Calculated properties

| compound | space group | case | theory | remark | result | observed |
|---|---|---|---|---|---|---|
| Ti3In | Pm-3m | - | r²SCAN-L | doubtful | mean Fermi velocity 1.876 10⁵ m/s | - |
| trigonal AlBPSb | P3m1 | - | PBEsol | without LO-TO splitting | top optical phonon 659 cm-1 | - |
| scheelite-type ScVO4 | I4_1/a | +0.75% biaxial strain in the (001) plane | SG4 | - | calculated band gap 2.36 eV | unstrained ScVO4 (I41/amd): optical gap = 3.49 eV (77 K, lowest band of the luminescence excitation spectrum) |
| Ba3SrAg4S6 | Cm | on the lattice of Ba3SrAg4Se6 | HSE06 | - | calculated band gap 2.16 eV | - |